Ta5Nb5Ru2 (P2/m) (1 + 1 superlattice) was studied in r2SCAN meta-GGA, where its volume equals 17.2 Å^3/atom.
HfZrRh2Pd2Ag2 (Pmmm) (2 + 2 superlattice) was studied in SOGGA, where its volume equals 15.6 Å^3/atom.
Ti4Cu3Ni3 (Cmmm) (1 + 1 superlattice) was studied in MACE-MPA-0 (machine-learned potential), where its volume equals 13.5 Å^3/atom.
Within DFT (PBEsol), Mn2FeCo (C2/m) (2 + 2 superlattice) is found to have a volume of 10.1 Å^3/atom.
Within DFT (PBEsol), La2FeRuGe2 (P-4m2) (1 + 1 superlattice) is found to have a volume of 20.6 Å^3/atom.
NiAuSn4 (P4/mmm) was studied in DFT (PBEsol), where its volume equals 22.3 Å^3/atom.
Within r2SCAN meta-GGA, Mg2Co2Ga3 (C2/m) is found to have a volume of 15.1 Å^3/atom.
SnSi3 (I-42d) was studied in SCAN, where its volume equals 23.2 Å^3/atom.
Li2TaNbO4 (P-6m2) (1 + 1 superlattice) was studied in DFT (PBEsol), where its volume equals 9.4 Å^3/atom.
InIr5 (P-3m1) was studied in DFT (PBEsol), where its volume equals 14.8 Å^3/atom.
HfCr2 (Fd-3m) was studied in MS-B86bl, where its volume equals 14.4 Å^3/atom.
Within HSE06 hybrid DFT, zircon-type BiVO4 is found to have a volume of 14.3 Å^3/atom. In the lab, it shows a volume of 14.63 Å³/atom (diffraction).
Within DFT (PBEsol), Ca2LuGeN (P4/mmm) is found to have a volume of 20.2 Å^3/atom.
Within N12, Pd2NiPtSi2 (P21/m) (4 + 4 superlattice) is found to have a volume of 13.6 Å^3/atom.
Ba2AgIrS4 (Amm2) (2 + 2 superlattice) was studied in HSE06 hybrid DFT, where its volume equals 25.9 Å^3/atom.
Within DFT (PBEsol), NbNiPd (Pmmm) (1 + 1 superlattice) is found to have a volume of 14.0 Å^3/atom.